DFT results

r2SCAN predicts that Zn4TeSeS2 (I-4) has a net magnetization of 0.0 Bohr magnetons per atom.
HSE06 gives Ge12Si5 (#227) a net magnetization of 0.0 Bohr magnetons per atom.
r2SCAN predicts that AlCo2Fe (#225) has a maximum local magnetic moment of 2.93 Bohr magnetons, a magnetization of 1.29 T and a magnitude of the spin polarisation of the Fermi-level density of states of 64 %. Experiment gives AlCo2Fe (Fm-3m) a saturation magnetisation of 1.23 T (bulk). Experiment gives CoFe0.5Al0.5 (Pm-3m) an ordered moment of 2.68 μB (film, 10 nm, for Fe, 300 K, XMCD sum rules).
r2SCAN gives a BiO7Y3(012) slab (#2) a valence band maximum below the vacuum level of 6.3 eV.
HSE06 gives Cu4S2Te2Ti (#42) a net magnetization of 0.0 Bohr magnetons per atom.
r2SCAN predicts that AgB3La2Na2O9 (#38) has an E_form of -2.7 eV atom⁻¹.
r2SCAN+rVV10 gives Mg4PoSe3 (P-6m2) a net magnetization of 0.0 Bohr magnetons per atom.
r2SCAN+rVV10 predicts that the (112) surface of Na5Bi4S9 (I4/mmm) has a specific surface energy of 0.5 J/m².
HSE06 predicts that As4Ga5Sb (#36) has a computed energy band gap of 0.5 eV.
r2SCAN+U predicts that CoKO2 (#194) has a net magnetization of 0.0 Bohr magnetons per atom.
r2SCAN gives GdAg8Hg15ZnB7Se32 (P-4) (remark: the magnetic order is undecided) a net magnetization of 0.1 Bohr magnetons per atom.
r2SCAN gives SrCaU2O8 (R-3m) an E_form of -3.5 eV atom⁻¹.
r2SCAN+rVV10 gives CaHNaO2 (#63) a net magnetization of 0.0 Bohr magnetons per atom.
r2SCAN gives BaC9Ta10 (#123) a modulus of rigidity of 58 GPa and a Young's modulus of 154 GPa.
r2SCAN+rVV10 predicts that As3Cd4Cs (#123) has an E_form of -0.4 eV atom⁻¹.
a fit to the RPA's screening (on r2SCAN's bands) gives As2Ca2Cd2Se2Yb (#166) an inverse screening length of 1.21 Å⁻¹.
r2SCAN+rVV10 gives a KMoPb12S14(013) slab (#1) a specific surface energy of 0.4 J/m².
r2SCAN gives GeSe (#198) a modulus of rigidity of 12.4 GPa and a Young's modulus of 29.3 GPa.
r2SCAN+rVV10 predicts that melilite-type Ba2Ge2MgO7 has a mean atomic volume of 16 A^3/atom.
r2SCAN+rVV10 predicts that BaI4Sr (#19) has a net magnetization of 0.0 Bohr magnetons per atom.
PBE0 predicts that RbSbO3 (R-3) has a net magnetization of 0.0 Bohr magnetons per atom.
r2SCAN gives Rh4Si3Sr (#123) an E_form of -0.9 eV atom⁻¹.
r2SCAN gives a CuMo8Na15O32(11-20) slab (#166) a specific surface energy of 0.6 J/m².
r2SCAN predicts that Cl2Cs2PdRb2Te2 (#65) has a high-frequency dielectric constant ε∞ (r2SCAN) of 4.71.
r2SCAN gives Cu2Ga2Se3Te (#5) a ρ of 5.66 g/cc, a ΔE vs. competing phases of 14 meV/atom and an atomization energy per atom of 3.42 eV atom⁻¹.
r2SCAN predicts that the (100) surface of Ba3AgIO7 (Cmcm) has a specific surface energy of 0.6 J/m².
r2SCAN predicts that As2O5 (#15) has a net magnetization of 0.0 Bohr magnetons per atom.
r2SCAN, against HSE06's band edges predicts that K_i in AlNdO3 (#140) (remark: 4f levels left out) has a donor CTL below the CB minimum of 0.42 eV and a deepest defect level measured from the nearest band edge of 0.42 eV.
r2SCAN+rVV10 gives O12Te3W (#4) (spin-unpolarized) a computed energy band gap of 2.1 eV.
HSE06 predicts that AsSSc (#62) has a computed minimum direct band gap of 0.74 eV and a computed SOC-corrected band gap of 0.46 eV.
r2SCAN predicts that C2HfTa (#194) has an elongation of the equilibrium crystal habit of 1.23, a Wulff shape flatness of 1, a Wulff area ratio A_{hkl}/A_total for the dominant form of 32 %, a mean surface energy of the equilibrium morphology of 2.61 J/m², an energy of formation of a 5 nm nanocrystal of -0.608 eV atom⁻¹ and a sphericity Ψ of the equilibrium particle shape of 0.95.
r2SCAN predicts that GdNbO16Zr6 (#1) has an incompressibility of 150 GPa.